LDA (VWN) predicts that CsAg2CdF5 (Immm) has an electron effective mass m* of 0.40 m₀.
HSE06 predicts that α-strontium aluminate (-0.5% biaxial strain in the (010) plane) has a calculated band gap of 5.99 eV. Experiment gives unstrained SrAl2O4 (P21) a band gap of 6.5 eV.
PBEsol gives Al5MoRh4 (P4/mmm, tetragonal) an aggregate shear-wave velocity V_S of 3.404 km/s and a Θ_D (elastic) of 475.8 K.
LDA gives C3H6O (P21/c, monoclinic) (remark: doubtful: it includes the strain energy of another functional's geometry) a formation enthalpy of -0.36 eV per atom.
r²SCAN gives In5AlP2As4 (P4mm) (-1% uniaxial strain along [110]) a density of states within about 0.4 eV of the Fermi energy of 0.410 states/eV per atom.
rSCAN predicts that chalcopyrite MgSiP2 (I-42d) has a V/N of 20.7 Å^3/atom. Measurements on MgSiP2 (I-42d) find a volume of 20.65 Å³/atom (diffraction).
PBEsol+DMFT gives TaMnPt2 (I4/mmm) a calculated band gap of 0.00 eV.
r²SCAN predicts that TaCu6Ni2 (C2/m, monoclinic) has a calculated density of 10.49 g/cm3, an average nearest-neighbor distance ⟨d_NN⟩ of 2.501 Å, a cell parameter a of 8.391 Å, a unit-cell edge length b of 3.520 Å, a length of lattice vector c of 7.793 Å and a conventional unit cell angle β of 110.7 °.
HSE06 predicts that A15 Mo3Al (Pm-3n) (+2.25% biaxial strain in the (111) plane) (remark: doubtful: the average over energy may be far from the value at the Fermi level itself, and can even change the other way) has a density of states within about 0.2 eV of the Fermi energy of 0.377 states/eV per atom.
PBEsol predicts that Gd2CN2O2 (P-3m1, trigonal) (+1.5% biaxial strain in the (0001) plane) has a net spin moment of 2.00 μB/atom.
PBEsol predicts that SrRu2Ga5 (Immm) has a density of states within about 0.2 eV of the Fermi energy of 0.493 states/eV per atom, an isotropic shear modulus μ (Hill approximation) of 32.02 GPa, an E_Hill of 84.55 GPa, a Poisson's ratio from the Hill-averaged bulk and shear moduli of 0.320, a longitudinal sound velocity v_l (polycrystalline) of 4.075 km/s and an aggregate shear-wave velocity V_S of 2.095 km/s.
SevenNet-l3i5 (machine-learned potential) predicts that Ru4IrNiAl6 (P4mm, tetragonal) (remark: without LO-TO splitting) has a highest optical phonon frequency at Γ of 353 cm-1.